First-principles data

Calculations on a (001) film of CuInNa2P2 (~7 Å thick) with DFT (PBE) yield a lattice parameter a of 4.133 Å, a mean nearest-neighbour distance of 2.766 Å and a thickness d from the bottommost to the topmost atom of 4.954 Å.

With DFT (PBEsol), we obtain for Cu substituting for Pd in K2PdBr4 (P4/mmm) (25% Cu) a lattice parameter a of 7.328 Å, a c of 4.259 Å, an average of the 4 shortest interatomic distances from the doping site of 2.409 Å and a relative change in volume per atom of -0.269 %.

Calculations on substitutional Al on the Si site (AlSi) in ordered Ge0.75Si0.25O2 (#10) (1/4 substitution) with DFT (PBE) yield a lattice parameter a of 4.434 Å, a lattice parameter b of 2.863 Å, a c of 8.880 Å, an average of the 6 shortest interatomic distances from the doping site of 1.914 Å and a relative change in volume per atom of 0.940 %.

With DFT (PBE), we obtain for substitutional Bi on the Ge site (BiGe) (next to 1 Ge and 3 Si) in ordered Si0.5Ge0.5 (#10) (1/12 substitution) a lattice parameter a of 6.953 Å, a lattice parameter b of 4.011 Å, a c of 9.799 Å, an average of the 4 shortest interatomic distances from the doping site of 2.690 Å and a relative change in volume per atom of 3.101 %.

With DFT (PBEsol), we obtain for Pt2Si (I4/mmm) a lattice parameter a of 3.930 Å and a c of 5.941 Å. As measured, it has a = 3.948, c = 5.963 Å (diffraction).

With PBE+D3(BJ), we obtain for substitutional As on the Se site (AsSe) (site 3 of 4) in ordered Hf0.75Ti0.25Se2 (#10) (1/16 substitution) a lattice parameter a of 6.340 Å, a lattice parameter b of 3.668 Å, a c of 11.91 Å, an average of the 3 shortest interatomic distances from the doping site of 2.651 Å and a relative change in volume per atom of -1.132 %.

Calculations on AlGaO3 (#148) with DFT-LDA yield a lattice parameter a of 4.847 Å, a c of 13.14 Å, a volumetric mass density of 5.392 g cm⁻³, a mean nearest-neighbour distance of 1.869 Å and an average bond length from Ga to its 6 closest atoms of 1.990 Å.

Calculations on substitutional Zn on the Ge site (ZnGe) in Cu2Ge2La (#139) (1/10 substitution) with DFT (PBE) yield a lattice parameter a of 4.248 Å, a c of 10.20 Å, an average of the 5 shortest interatomic distances from the doping site of 2.487 Å and a relative change in volume per atom of 0.184 %.

Calculations on substitutional N on the O site (NO) in normal spinel zinc orthostannate (6.25% N-doped) with DFT (PBE) yield a lattice parameter a of 8.761 Å, an average of the 4 shortest interatomic distances from the doping site of 2.059 Å and a relative change in volume per atom of 0.164 %.

With DFT (PBE), we obtain for ordered Hf0.25Zr0.75O2 (#25) a lattice parameter a of 3.610 Å, a lattice parameter b of 7.219 Å and a c of 5.256 Å.

Calculations on AlGa3In4N8 (#156) with r2SCAN meta-GGA yield a lattice parameter a of 3.353 Å and a c of 21.96 Å.

Calculations on substitutional Zn on the In site (ZnIn) in CuPt-ordered In0.5Ga0.5As (biaxially strained by -1% in the (0001) plane ({111} in cubic notation), 14.3% replaced by zinc) with DFT (PBEsol) yield a lattice parameter a of 4.118 Å, a c of 20.31 Å, an average of the 4 shortest interatomic distances from the doping site of 2.422 Å and a relative change in volume per atom of -1.041 %.